{"formula": "Ga1 O8 Pb4 Ta1", "sg": "#65", "xc": "DFT-r2SCAN", "electron effective mass [m_0]": 0.37}
{"formula": "bismuth", "sg": "#62", "case": "at 6 GPa", "xc": "optPBE-vdW", "remark": "doubtful", "density of states within about 0.2 eV of the Fermi energy [states/eV per atom]": 0.475, "Fermi velocity averaged over the Fermi surface [10⁵ m/s]": 11.18}
{"formula": "C4HClN2S2", "sg": "#14", "case": "at 1.5 GPa", "xc": "vdW-DF2", "calculated band gap E_g [eV]": 1.57}
{"formula": "Ag1 Cu3 Sn5", "sg": "#119", "xc": "DFT-PBEsol", "formation energy from the elements [eV atom⁻¹]": 0.00}
{"formula": "Ca4 Li1 Nb2 O12 Ta1", "sg": "#139", "xc": "GW (G0W0 from r²SCAN)", "calculated band gap E_g [eV]": 4.19}
{"formula": "GeWF6", "sg": "R-3", "xc": "DFT-PBEsol", "bulk modulus K [GPa]": 12}
{"formula": "thiourea phase V (CH4N2S)", "case": "at 2 GPa", "xc": "DD-r²SCANH", "calculated E_g (direct) [eV]": 5.777}
{"formula": "O4 V2 Zn1", "sg": "#160", "case": "FM spin arrangement", "xc": "DFT-PBEsol", "density of states within about 0.4 eV of the Fermi energy [states/eV per atom]": 0.529, "degree of spin polarisation around E_F [%]": 85.19, "maximum local spin moment [μB]": 1.839, "observed": "O4 V2 Zn1 (phase not stated): ordered moment = 0.8 μB (for V, 4.2 K)"}
{"formula": "C14H8O2", "sg": "P21/c", "xc": "HSE06+D3", "V/N [Å³/atom]": 9.8, "observed": "volume = 9.75 Å³/atom (162 K, diffraction)"}
{"formula": "Ca2 Cd1 I2 O2", "sg": "#12", "xc": "DFT-HSE06", "energy at which optical absorption first reaches 10 per micrometre [eV]": 4.661, "optical reflectance for 589 nm light [%]": 12.81, "real part of the complex refractive index at 589 nm": 2.115, "k (589 nm)": 0.000, "real part of the complex refractive index at 193 nm": 2.719, "k (193 nm)": 1.104}
{"formula": "Ag1 Au1 In4", "sg": "#40", "xc": "r²SCAN+SOC", "remark": "doubtful: it includes the strain energy of another functional's geometry", "energy relative to the ordered P-6m2 structure [meV per atom]": -9.547}
{"formula": "Mg1 S1 Te3 Zn3", "sg": "#38", "case": "uniaxially strained by +2% along [100]", "xc": "DFT-r2SCAN", "directionally averaged hole effective mass (harmonic mean) [m_0]": 0.335, "E_strain [meV per atom]": 1.796, "longitudinal stress in uniaxial tension (+) or compression (−) [GPa]": 1.049}
{"formula": "Hg2 Pb1 Te3", "sg": "#36", "xc": "DFT-r2SCAN", "V/N [Å³/atom]": 39.0}
{"formula": "Nb1 Se6 Sn2", "sg": "#12", "case": "at 0.5 GPa", "xc": "HSE06+D3(BJ)", "density of states within about 0.2 eV of the Fermi energy [states/eV per atom]": 0.117}
{"formula": "Ru1 Sn2", "sg": "#123", "xc": "MACE-MPA-0 (machine-learned potential)", "bulk modulus K [GPa]": 93}
{"formula": "Ca4 Ir2 N4 Pt1 Ru1", "sg": "#69", "xc": "PET-OMat-S (machine-learned potential)", "remark": "without LO-TO splitting", "highest Γ-point phonon frequency [1/cm]": 908}